Calculated properties

With SevenNet-l3i5 (machine-learned potential), we obtain for SnHf₃O₈ (space group Immm) a volume of 12.7 Å³/atom.
With PET-MAD-S 1.6 (machine-learned potential), we obtain for GaZn (space group Fmm2) a volume of 17.3 Å³/atom.
With DFT (LDA), we obtain for ScIn₂Ga₃Al₆P₁₂ (space group P1) a volume of 21.0 Å³/atom.
Calculations on GeSi₂ (space group P1̄) with GFN1-xTB (tight binding) yield a volume of 22.7 Å³/atom.
Calculations on HfGeSi₄N₈ (space group Pm) with DFT-PBE yield a volume of 12.0 Å³/atom.
Calculations on cubic gallium monoarsenide with bond-order (force field) yield a volume of 22.7 Å³/atom. In experiments on it, the volume is 22.59 Å³/atom (diffraction).
Calculations on RuNiAl₂ (space group P4/mmm) with PET-OMat-S (machine-learned potential) yield a volume of 12.9 Å³/atom.
Calculations on α-tin(II) oxide with PBE+D3 yield a volume of 18.6 Å³/atom. When it is measured, the volume is 17.46 Å³/atom (diffraction).
With DFT-PBE, we obtain for Al2GaB3P6 (space group Cm) a volume of 16.2 Å³/atom.
Calculations on Zr₆FeS₂ (space group P6̄2m) with DFT (LDA) yield a volume of 17.2 Å³/atom.
With DFT-PBEsol, we obtain for InGaO₃ (space group R3c) a volume of 11.1 Å³/atom. Experiment gives InGaO3 (P63/mmc) a volume of 11.42 Å³/atom (diffraction).
Calculations on PtCo₂NiAl₄ (space group P4/mmm) with SevenNet-l3i5 (machine-learned potential) yield a volume of 12.5 Å³/atom.
Calculations on Cu₂CdSn (space group P6̄m2) with DFT-PBE yield a volume of 19.1 Å³/atom.
Calculations on BiSbSeTe2 (space group P2/m) with r2SCAN+D3(BJ) yield a volume of 32.2 Å³/atom.
Calculations on In₃AlGa₂P₃As₃ (space group P31m) with PBE+D3(BJ) yield a volume of 24.1 Å³/atom.
Calculations on TaNbW₂Te₈ (space group Pm) with DFT-PBE yield a volume of 27.6 Å³/atom.